zinc-blende Si0.5Ge0.5(110), 7.9 Å layer with hydrogen surface passivation; HSE06@PBE; ionization energy 4.89 eV
wurtzite ZnO(10-10) (space group P63mc), 5.6 Å thick film; PBE; ionization energy 5.85 eV; vs measured: ionisation energy 7.82 eV ((10-10) face)